Calculated properties

When MoSi2 (P6222) is measured, a = 4.642 Å (CrSi2 type (C40), high-temperature) and the density is 6.32 g/cm³ (β, CrSi2 type). GGA-PBEsol predicts that beta-MoSi₂ (P6₂22, no. 180) has an a of 4.580 Å, a c lattice constant of 6.574 Å, a crystallographic density Dx of 6.346 g cm⁻³, a mean NN distance of 2.554 Å, a minimum first-shell distance around Si of 2.549 Å and a d_max from Si to its first coordination shell of 2.664 Å. GGA-PBE gives VTaO₅ (Pmm2, no. 25) an average electron effective mass of 2.38 m0. Experimentally, Fe3PO7 (R3m) has a = 7.998, c = 6.854 Å (rhombohedral, non-centrosymmetric, single crystal, hexagonal setting, single-crystal X-ray diffraction). PBE+U gives grattarolaite (Fe₃PO₇) an a of 8.129 Å and a c lattice constant of 6.917 Å. GGA-PBEsol predicts that CoAu3AgCd3 (P4mm) (-2.4% uniaxial strain along [001]) has a net magnetic moment μ of 0.18 μ_B/atom. GGA-PBE gives cubic GeTe (Fm-3m) (+3% biaxial strain in the (001) plane, other dimensions held) (remark: doubtful) an energy difference ΔE with respect to the unstrained lattice of 20.11 meV atom⁻¹. Measurements on GaAs (F-43m) find a volume of 22.59 Å³/atom (diffraction). PET-MAD-S 1.6 (machine-learned potential) gives GaAs (R3̄m, no. 166) a mean atomic volume of 23.0 Å³/atom. GGA-PBE predicts that Al₃BiO₆ (R3, no. 146) has an average electron effective mass of 0.63 m0. r²SCAN predicts that ordered Sc₀.₅Al₀.₅N (Pna2₁, no. 33) has a harmonic mean of the directional hole effective masses of 1.741 m0. DFT-LDA predicts that Ti₂PbSrO₆ (P4/mmm, no. 123) (-2% biaxial strain in the (001) plane) (remark: doubtful) has an average electron effective mass of 0.57 m0. LDA+U predicts that cubic NiLaO₃ (at 2 GPa) has a near-Fermi-level density of states (DOS, window half-width ≈ 0.2 eV) of 0.232 states/eV per atom. GGA-PBE predicts that NiBiO₃ (R3c, no. 161) (+1.5% biaxial strain in the (11-20) plane) has a net magnetic moment μ of 0.17 μ_B/atom. GGA-PBEsol predicts that MoZrN₂ (P3m1, no. 156) has a formation energy of -1.03 eV per atom. MACE-MPA-0 (machine-learned potential) predicts that ordered Hf₀.₅Zr₀.₅N (P4/nmm, no. 129) (+1.2% shear strain between [100] and [001]) has an energy difference ΔE with respect to the unstrained lattice of 0.555 meV atom⁻¹ and a shearing stress (τ) of 1.238 GPa. SevenNet-0+D3(BJ) (machine-learned potential) gives ZrHfSi₂O₈ (I4̄, no. 82) a formation energy of -3.20 eV per atom. GGA-PBEsol gives SnGeO4 (Cmmm) an isotropic shear modulus μ (Hill approximation) of 105.2 GPa and a VRH Young's modulus of 270.5 GPa. GGA-PBE predicts that CuPt-ordered In₀.₅Ga₀.₅Sb has a crystallographic density Dx of 5.332 g cm⁻³, a mean NN distance of 2.742 Å, an a of 4.548 Å, a c lattice constant of 22.33 Å and a ⟨dNN⟩ (Sb site, 4-fold coordination) of 2.788 Å.